DFT results

| compound | space group | system | measured | theory | remark | result |
|---|---|---|---|---|---|---|
| magnesium orthoborate | Pnnm, orthorhombic | - | - | r²SCAN+D3 | - | formation energy -2.92 eV/atom |
| hexagonal gallium nitride | - | on the r2SCAN structure | refractive index 2.4 (wurtzite, at 555 nm, 300 K) | r²SCAN with independent particles and HSE06's gap, at 589 nm | - | refractive index 2.29; birefringence 0.0300 |
| rock-salt SrO | Fm-3m | - | highest zone-centre phonon 224.2 cm⁻¹ (TO mode) | PET-MAD, harmonic, on a structure that the potential relaxed and DFT didn't | without LO-TO splitting | highest zone-center phonon frequency 211 cm-1 |
| gadolinium monosilicide | Pnma, orthorhombic | - | volume 22.12 Å³/atom (diffraction) | rVV10 | - | volume 22.5 Å³/atom |
| Cs2Ge3Te8Zn | P212121, orthorhombic | - | a = 8.134, b = 13.114, c = 18.826 Å (293 K, diffraction, on the paper's own axes) | rVV10 | - | lattice constant a 8.255 Å; lattice constant b 13.166 Å; lattice constant c 19.094 Å |
| La3Si2 | P4/mbm, tetragonal | - | - | BEEF-vdW | - | net magnetic moment 0.00 μB/atom |
| hafnium tin carbide MAX phase | - | - | - | r²SCAN | - | volume 17.3 Å³/atom |
| NaCl-type samarium monotelluride | - | 4f electrons in the valence | band gap 0.65 eV | B3LYP | - | calculated least direct gap 1.39 eV |
| LaRhO3 | Pnma | - | - | r²SCANh | - | formation energy -2.44 eV/atom |
| rubidium titanyl phosphate | Pna21, orthorhombic | - | optical gap 3.44 eV (along a, polarized transmission) | r²SCANh | - | calculated band gap 4.51 eV |
| Tl3AsSe3 | R3m | - | - | RPBE | it relaxed far from the starting structure | bulk modulus 2 GPa |
| Ba3Ta2Se9 | P21/c | - | - | r²SCAN-L | - | formation energy -1.45 eV/atom |
| AlCu2Mn Heusler alloy | - | - | a = 5.968 Å (β', D0_3) | r²SCAN+rVV10 | - | lattice constant a 5.887 Å |
| bismuth copper oxyselenide | P4/nmm, tetragonal | - | Young's modulus 76.5 GPa (298 K), Poisson's ratio 0.25 (298 K) | PBE0 | - | isotropic shear modulus 37.3 GPa; isotropic Young's modulus 98.0 GPa; isotropic Poisson's ratio 0.313; elastic constant C11 159 GPa; elastic constant C12 68.1 GPa; elastic constant C13 60.2 GPa |
| pyrite-type manganese disulfide | - | - | volume 18.76 Å³/atom (diffraction) | r²SCAN+D4 | - | volume 18.2 Å³/atom |
| AlB2-type scandium diboride | P6/mmm, hexagonal | - | bulk modulus 196 GPa (powder, high-pressure X-ray diffraction) | AM05 | - | bulk modulus 201 GPa |
| thorium oxysulfide | P4/nmm, tetragonal | - | a = 3.96, c = 6.75 Å (PbFCl type) | rev-vdW-DF2 | - | lattice constant a 3.965 Å; lattice constant c 6.761 Å |
| GdS3Sc | Pnma, orthorhombic | on the r2SCAN structure | band gap 2.1 eV (optical band gap) | B3LYP | - | calculated least direct gap 3.24 eV |
| BaIn2O4 | P21/c, monoclinic | - | volume 14.68 Å³/atom (diffraction) | PBE0 | - | volume 14.7 Å³/atom |
| ferroselite (iron diselenide) | - | - | - | GGA-PBE | - | elastic constant C33 233 GPa; elastic constant C44 70.3 GPa; elastic constant C66 112 GPa |
| MnGeP2 | I-42d | - | - | HSE06+D3 | D3 may have made this false | calculated band gap 1.92 eV |
| spinel Sn3N4 | Fd-3m | - | a = 9.037 Å (γ, spinel) | LAK | - | lattice constant a 9.128 Å |
| zirconium tetrachloride | P2/c, monoclinic | - | - | PBE0 | - | calculated least direct gap 5.91 eV |
| terbium manganite | Pnma, orthorhombic | - | - | r²SCAN | the highest polar mode's | TO phonon at Γ 584 cm⁻¹ |